Simulation summary

Task: estimate the MACE-MPA-0 (machine-learned potential) result for titanium dioxide(B) (space group C2/m).
Answer: volume per atom 12.3 A^3/atom
When TiO2 (P42/mnm) is measured, the volume is 10.38 Å³/atom (diffraction).

Q: What does GGA-PBE give for ordered Sn0.5Ge0.5Te (space group P4/mmm)?
A: The volume per atom is 29.9 A^3/atom.

Task: estimate the PBE+D3(BJ) result for RbKSn2O3 (space group R-3m).
Answer: volume per atom 22.2 A^3/atom

Task: estimate the GGA-PBEsol result for Hf2NbTi2C5 (space group Imm2).
Answer: volume per atom 11.1 A^3/atom

Q: What does PET-OMat-S (machine-learned potential) give for IrPt3 (space group P4/mmm)?
A: The volume per atom is 15.3 A^3/atom.

Task: estimate the GGA-PBE result for KNa3Ta2Nb2O12 (space group P-4m2).
Answer: volume per atom 12.7 A^3/atom

Task: estimate the PBE+D3(BJ) result for AlBNAs (space group P-6m2).
Answer: volume per atom 14.9 A^3/atom

Q: What does rSCAN give for CaCu5-type SrPt5?
A: The volume per atom is 18.7 A^3/atom.
Measurements on SrPt5 (P6/mmm) find a volume of 18.35 Å³/atom (diffraction).